Calculated properties

Within GFN1-xTB (tight binding), Al$_{4}$NP$_{3}$ [Amm2, no. 38] (remark: without LO-TO splitting) is found to have a top zone-centre optical mode of 435 cm⁻¹.
Within DFT (r2SCAN), MoMn$_{3}$ [Immm, no. 71] (remark: doubtful; without LO-TO splitting) is found to have a top zone-centre optical mode of 258 cm⁻¹.
Within DFT (r2SCAN), Au$_{7}$V [Fm$\bar{3}$m, no. 225] (remark: without LO-TO splitting) is found to have a top zone-centre optical mode of 173 cm⁻¹.
Hg5SSeTe3 [R3m] was studied in DFT (LDA) (remark: without LO-TO splitting), where its top zone-centre optical mode equals 253 cm⁻¹.
Hg$_{2}$Cd$_{4}$S$_{3}$TeSe$_{2}$ [Cm, no. 8] (-3.6% biaxial strain in the (001) plane, other dimensions held) was studied in Stillinger-Weber (force field) (remark: without LO-TO splitting), where its top zone-centre optical mode equals 372 cm⁻¹.
H$_{3}$SBr [R3m, no. 160] (+1.5% uniaxial strain along [1-100]) was studied in rVV10 (remark: without LO-TO splitting), where its top zone-centre optical mode equals 2122 cm⁻¹.
Within MACE-MPA-0 (machine-learned potential), rock-salt TaC (remark: without LO-TO splitting) is found to have a top zone-centre optical mode of 448 cm⁻¹.
Al$_{2}$ZnAgY [I4mm, no. 107] (on the lattice of YCuZnAl2) was studied in hybrid DFT (HSE06) (remark: without LO-TO splitting), where its top zone-centre optical mode equals 329 cm⁻¹.
Within hybrid DFT (HSE06), Al$_{2}$CdS$_{4}$ [P$\bar{4}$2m, no. 111] (remark: without LO-TO splitting) is found to have a top zone-centre optical mode of 483 cm⁻¹. In the lab, Al2CdS4 (I-4) shows a highest zone-centre phonon of 449 cm⁻¹ (single crystal, Raman scattering).
Within hybrid DFT (HSE06), pyrite-type TiO$_{2}$ [Pa$\bar{3}$, no. 205] (remark: without LO-TO splitting) is found to have a top zone-centre optical mode of 707 cm⁻¹. In experiments on TiO2 (rutile, P42/mnm), the highest zone-centre phonon is 826 cm⁻¹ (Raman).
Within MACE-MPA-0 (machine-learned potential), Sn$_{2}$Al$_{3}$CuY$_{3}$ [P$\bar{6}$2m, no. 189] (remark: without LO-TO splitting) is found to have a top zone-centre optical mode of 263 cm⁻¹.
TlKI$_{2}$ [R3m, no. 160] (+4.5% uniaxial strain along [11-20]) was studied in PET-OMat-S (machine-learned potential) (remark: without LO-TO splitting), where its top zone-centre optical mode equals 97 cm⁻¹.
Within r2SCAN+D3(BJ)-ATM, Ba$_{2}$GeO$_{4}$ [Ama2, no. 40] (remark: without LO-TO splitting) is found to have a top zone-centre optical mode of 745 cm⁻¹.
Within DFT (r2SCAN), ZnCaO$_{2}$ [P4/mmm, no. 123] (remark: without LO-TO splitting) is found to have a top zone-centre optical mode of 567 cm⁻¹.
Within PET-OMAD-S (machine-learned potential), MgSe$_{2}$ [Pnnm, no. 58] (remark: without LO-TO splitting) is found to have a top zone-centre optical mode of 272 cm⁻¹.
Within DFT-PBEsol, Sr$_{2}$KO$_{6}$I [R$\bar{3}$, no. 148] (-1.5% biaxial strain in the (11-20) plane) (remark: without LO-TO splitting) is found to have a top zone-centre optical mode of 701 cm⁻¹.